PBE gives ordered GaP0.5As0.5 [P-4m2] (+1% (100) biaxial strain, out-of-plane dimension fixed) a calculated energy gap of 0.5 eV. As measured, unstrained GaP0.5As0.5 (alloy, F-43m) has a band gap of 2.0 eV (300 K).
RPBE gives WS3 [P6/mmm] an electronic density of states near the Fermi level (within about 0.4 eV) of 0.509 states/eV per atom.
CHGNet 0.3.0 (machine-learned potential) gives CaFeO2 [P4/mmm] (fixed CaCuO2 cell) a shear modulus (VRH average) of 43.51 GPa, an isotropic Young's modulus in the Voigt–Reuss–Hill (VRH) scheme of 118.2 GPa, a C11 of 311.2 GPa, a C12 of 177.8 GPa, a C13 of 75.67 GPa and a C33 of 135.0 GPa.
SevenNet-0 (machine-learned potential) gives Bi2O3 [R-3c] an E_form of -1.2 eV/atom. Experimentally, Bi2O3 (P21/c) has a formation enthalpy of -577 kJ/mol (298 K).
r2SCAN gives Y2MnCoPb2 [P-4m2] a DOS at E_F of 0.771 states/eV per atom, a spin polarization ratio near the Fermi energy of -50.43 % and a maximum spin magnetic moment on a single atom of 3.816 μB.
GFN1-xTB (tight binding) predicts that wurtzite Si0.5Ge0.5 [P63mc] has a shear modulus (VRH average) of 38.13 GPa, an isotropic Young's modulus in the Voigt–Reuss–Hill (VRH) scheme of 97.93 GPa and an energy per atom referenced to the Pmc21 structure of 28.30 meV per atom.
PBEsol gives RuCuNi [I4mm] (remark: doubtful) a unit-cell edge length c of 10.87 Å.
PBEsol predicts that a sheet of GeSe (-2% biaxial strain in its plane) (remark: without LO-TO splitting) has a top zone-centre optical mode of 231 cm^-1.
PBEsol predicts that Ag3SBr [R3] (remark: doubtful) has a harmonic mean of the directional hole effective masses of 1.056 m0.
GFN1-xTB (tight binding) gives ordered In0.75Al0.25P [R3m] a volume per atom of 25 Å³/atom.
PBEsol gives Fe5Ni3 [C222] (under biaxial strain of -1% in the (001) plane) an electronic density of states near the Fermi level (within about 0.2 eV) of 0.955 states/eV per atom, a spin polarization ratio near the Fermi energy of -36.87 %, a maximum spin magnetic moment on a single atom of 2.517 μB, a strain-induced change in total energy of 2.950 meV per atom and an average in-plane stress (σ_xx + σ_yy)/2 (tensile > 0) of -3.845 GPa.
WC gives Mg3SbH3 [Pm-3m] a calculated minimum direct band gap of 1.608 eV.
LDA gives ScSbSe2Te [R3m] ([1-100] axis strained by +2.25%, remaining dimensions unchanged) (remark: doubtful) an electron effective mass m* of 0.54 m0.
revPBE gives W2RuAl5 [P4/mmm] an electronic density of states near the Fermi level (within about 0.2 eV) of 0.555 states/eV per atom.
PBE predicts that ordered HgS0.2Te0.8 [I4/mmm] has a ρ_calc of 9.197 g/cm^3, a ⟨d_NN⟩ of 2.894 Å, a unit-cell edge length a of 4.279 Å, a unit-cell edge length c of 30.48 Å and an average nearest-neighbor distance at the 6-coordinate Hg site of 3.035 Å.
rev-vdW-DF2 predicts that HfTa2NbN4 [P3m1] has a calculated energy gap of 0.0 eV.
AM05 predicts that Sn2LaNbO6 [C2/m] has a volume per atom of 16 Å³/atom.
LDA gives ordered Mg1.5Cd1.5As2 [P-42m] (remark: doubtful: it includes the strain energy of another functional's geometry) an E_form of -0.2 eV/atom.
PBEsol predicts that RbCuTiN2 [P-4m2] has an electron effective mass m* of 0.42 m0.
PBE predicts that Ni2In3 [P-3m1] (P = 9 GPa) has an electronic density of states near the Fermi level (within about 0.2 eV) of 0.303 states/eV per atom.
PBEsol gives HfZr2TiN4 [Pmm2] (under biaxial strain of +1% in the (001) plane) an electronic density of states near the Fermi level (within about 0.2 eV) of 0.291 states/eV per atom, a strain-induced change in total energy of 3.911 meV per atom and an average in-plane stress (σ_xx + σ_yy)/2 (tensile > 0) of 5.680 GPa.
HSE06@PBE predicts that Ge2Y2Te5 [P-3m1] (+3% (0001) biaxial strain, out-of-plane dimension fixed) has a calculated minimum direct band gap of 1.298 eV.
non-SCC DFTB (tight binding) gives β-cristobalite SiO2 [I-42d] a volume per atom of 14 Å³/atom. As measured, SiO2 (P3121) has a volume of 12.58 Å³/atom (diffraction).
MACE-MPA-0 (machine-learned potential) predicts that Li2PbNAs [P4/mmm] (+1% (001) biaxial strain, out-of-plane dimension fixed) has a lowest zone-centre optic mode frequency (negative when imaginary) of -60.86 cm^-1.